Computed values

Q: What does DFT-PBEsol give for the Ti-Co-Cu-Rh compound Ti<sub>2</sub>Co<sub>4</sub>CuRh [P4/mmm, tetragonal] (pressure: 5 GPa)?
A: The net magnetic moment is 0.11 μB per atom.

Q: What does DFT-PBEsol give for Sn2Ge3STe4 [C2/m]?
A: The formation energy is -0.17 eV per atom.

Task: estimate the DFT-PBEsol result for the La-Zn-Ga compound LaZn<sub>4</sub>Ga<sub>2</sub> [Cmmm, orthorhombic] (pressure: 10 GPa).
Answer: volume 15.9 Å³ per atom

Q: What does vdW-DF-C09 give for copper indium selenide (CuInSe<sub>2</sub>) [C2/m, monoclinic] (remark: doubtful: it includes the strain energy of another functional's geometry)?
A: The energy relative to the R-3m order is 13.00 meV/atom.

Task: estimate the WC result for Cu<sub>2</sub>Sc<sub>2</sub>GeSiSb<sub>2</sub> [P-4m2, tetragonal].
Answer: density of states within about 0.2 eV of the Fermi level 0.454 states/eV per atom

Task: estimate the DFT-r2SCAN result for Cu3Bi [P63/mmc] (on the lattice of Cu3Sn).
Answer: density of states within about 0.2 eV of the Fermi level 0.254 states/eV per atom

Task: estimate the M11-L result for BaTeCl [C2/m, monoclinic] (remark: doubtful).
Answer: mean electron effective mass 1.54 electron masses

Q: What does DFT-PBEsol give for the Y-Zn-In compound Y<sub>4</sub>Zn<sub>3</sub>In [R-3m, rhombohedral] ((11-20) plane strained biaxially by -1%)?
A: The theoretical band gap is 0.00 eV.

Task: estimate the DFT-r2SCAN result for rosiaite-type NiSb2O6 [P-31m] (at 3 GPa).
Answer: volume 11.1 Å³ per atom

Q: What does rev-vdW-DF2 give for lead bromide chloride (PbBrCl) [Cmmm, orthorhombic]?
A: The volume is 36.8 Å³ per atom.

Task: estimate the PET-OMat-S (machine-learned potential) result for SrCaPb2Te4 [Imma] (Imma order with 62% unlike pairs).
Answer: bulk modulus 36 GPa

Q: What does DFT-r2SCAN give for NiTiO3 [R32] (R32 order with 12% unlike pairs)?
A: The net magnetic moment is 0.40 μB per atom.
In experiments on NiTiO3 (R-3), the saturation moment per atom is 0.446 μB (in a saturating field, 1.5 K, pulsed-field magnetisation).